Computed values

crystal	symmetry	case	functional	result	measured
BaAl2SiTe6	P1, triclinic	-	HSEsol	net magnetic moment μ 0.00 μ_B/atom	-
Ba2TiS4	Pnma, orthorhombic	-	r2SCAN+rVV10	volume 27.2 A^3/atom	volume = 27.27 Å³/atom (diffraction)
NiTe3	R-3c, rhombohedral	-	r2SCAN+rVV10	net magnetic moment μ 0.00 μ_B/atom	-
BaTm2S4	Pnma, orthorhombic	-	hybrid DFT (HSE06)	E_f -2.38 eV atom⁻¹	-
Rb2LuYO4	P2/m, monoclinic	-	DFT (r2SCAN)	volume 16.7 A^3/atom	-
LiYGe	Pnma, orthorhombic	without spin polarization	hybrid DFT (HSE06)	density 4.67 g/cm³	-
Al2SiCN2	Cmc21, orthorhombic	-	DFT (r2SCAN)	computed band gap 4.40 eV	-
KTcN2	P41212, tetragonal	-	r2SCAN+rVV10	volume 17.4 A^3/atom	-
YFeWO6	Pna21	-	r2SCAN+U	net magnetic moment μ 0.00 μ_B/atom	-
BaLaAuTe3	Cmcm, orthorhombic	-	hybrid DFT (HSE06)	computed band gap 1.38 eV	-
La2CuAuSe4	P2/c, monoclinic	-	DFT-PBEsol	density 7.59 g/cm³	-
Na2ZnSiS4	Pc, monoclinic	-	DFT (r2SCAN)	ε_elec from r2SCAN 4.19	-